Computed values

rock-salt lead monoselenide was studied in GGA-PBEsol, where its mean lattice thermal conductivity at 300 K equals 1.958 W/(m K) and its mean lattice thermal conductivity at 300 K with a single isotope of each element equals 1.968 W/(m K). When it is measured, the thermal conductivity is 1.9 W/(m K) (single crystal, 295 K, less the electrons' part, laser flash).